DFT results

Task: estimate the HSE06 result for rhombohedral barium cobalt scandium oxide Ba3CoScO6 (R-3c).
Answer: computed min. direct gap 4.54 eV and bandgap calculated with spin–orbit coupling (SOC) 4.44 eV

Task: estimate the HSE06 result for orthorhombic potassium zinc scandium sulfide KZnScS3 (Cmcm).
Answer: computed min. direct gap 3.26 eV and bandgap calculated with spin–orbit coupling (SOC) 3.16 eV

Q: What does r2SCAN give for tetragonal Bi2CmO4At (P4/mmm)?
A: The computed min. direct gap is 0.83 eV and the bandgap calculated with spin–orbit coupling (SOC) is 0.31 eV.

Task: estimate the HSE06 result for triclinic C8H8Cl2CuNO2 (P-1).
Answer: computed min. direct gap 2.76 eV and bandgap calculated with spin–orbit coupling (SOC) 2.73 eV

Task: estimate the r2SCAN+U result for orthorhombic indium titanium fluoride InTiF5 (Immm).
Answer: computed min. direct gap 2.24 eV

Task: estimate the r2SCAN+rVV10 result for monoclinic TlTaOBr2Cl2 (C2).
Answer: computed min. direct gap 2.20 eV and bandgap calculated with spin–orbit coupling (SOC) 1.74 eV

Q: What does HSE06 give for rhombohedral bismuth iron oxide BiFeO3 (R3m)?
A: The computed min. direct gap is 3.62 eV and the bandgap calculated with spin–orbit coupling (SOC) is 3.54 eV.

Task: estimate the HSE06 result for SrPH (P21/m).
Answer: computed min. direct gap 1.60 eV and bandgap calculated with spin–orbit coupling (SOC) 1.45 eV

Q: What does r2SCAN+rVV10 give for tetragonal BaAgPoF (P4/nmm)?
A: The computed min. direct gap is 1.35 eV and the bandgap calculated with spin–orbit coupling (SOC) is 0.77 eV.

Q: What does HSE06 give for monoclinic C13H13N3O2 (P2_1)?
A: The computed min. direct gap is 4.84 eV and the bandgap calculated with spin–orbit coupling (SOC) is 4.76 eV.

Task: estimate the HSE06 result for LaTiTaO6 (C2).
Answer: computed min. direct gap 5.30 eV, bandgap calculated with spin–orbit coupling (SOC) 5.15 eV and computed direct gap Eg,dir with spin-orbit coupling included 5.28 eV

Q: What does HSE06 give for cubic IrAsSe (P2_13)?
A: The computed min. direct gap is 2.53 eV, the bandgap calculated with spin–orbit coupling (SOC) is 2.08 eV and the computed direct gap Eg,dir with spin-orbit coupling included is 2.48 eV.

Task: estimate the r2SCAN+rVV10 result for monoclinic cesium barium yttrium iodide CsBa2YI8 (P2/m).
Answer: computed min. direct gap 3.26 eV and bandgap calculated with spin–orbit coupling (SOC) 3.14 eV

Q: What does r2SCAN give for Tl2ThF6 (P-62m)?
A: The computed min. direct gap is 4.17 eV and the bandgap calculated with spin–orbit coupling (SOC) is 3.99 eV.

Q: What does HSE06 give for orthorhombic barium indium aluminum oxide Ba2InAlO5 (Imma)?
A: The computed min. direct gap is 3.25 eV and the bandgap calculated with spin–orbit coupling (SOC) is 3.25 eV.

Task: estimate the HSE06 result for hexagonal barium strontium tantalum oxide Ba3SrTa2O9 (P6_3/mmc).
Answer: computed min. direct gap 5.49 eV, bandgap calculated with spin–orbit coupling (SOC) 5.44 eV and computed direct gap Eg,dir with spin-orbit coupling included 5.44 eV

Task: estimate the HSE06 result for BaBeSiO4 (Cm).
Answer: computed min. direct gap 6.38 eV and bandgap calculated with spin–orbit coupling (SOC) 6.33 eV

Q: What does r2SCAN+rVV10 give for monoclinic neodymium selenide NdSe2 (P2_1/c) (remark: 4f levels left out)?
A: The computed min. direct gap is 0.83 eV.

Q: What does HSE06 give for Sr2MnMoO6 (I4/m)?
A: The computed min. direct gap is 1.95 eV.

Q: What does HSE06 give for monoclinic potassium silver zinc bromide KAgZnBr4 (P2_1/m)?
A: The computed min. direct gap is 4.02 eV and the bandgap calculated with spin–orbit coupling (SOC) is 3.97 eV.

Task: estimate the HSE06 result for triclinic lithium gallium vanadium oxide Li2GaVO4 (P-1).
Answer: computed min. direct gap 3.03 eV

Task: estimate the HSE06 result for Mn2TiV3(PO4)6 (P1).
Answer: computed min. direct gap 1.79 eV

In experiments on Li0.5Ag0.5GaSe2 (alloy, I-42d), the band gap is 2.2 eV.
Task: estimate the HSE06 result for tetragonal lithium silver gallium selenide LiAgGa2Se4 (I-4).
Answer: computed min. direct gap 2.31 eV and bandgap calculated with spin–orbit coupling (SOC) 2.25 eV

Task: estimate the HSE06 result for double perovskite Ba2YbTaO6.
Answer: computed min. direct gap 5.02 eV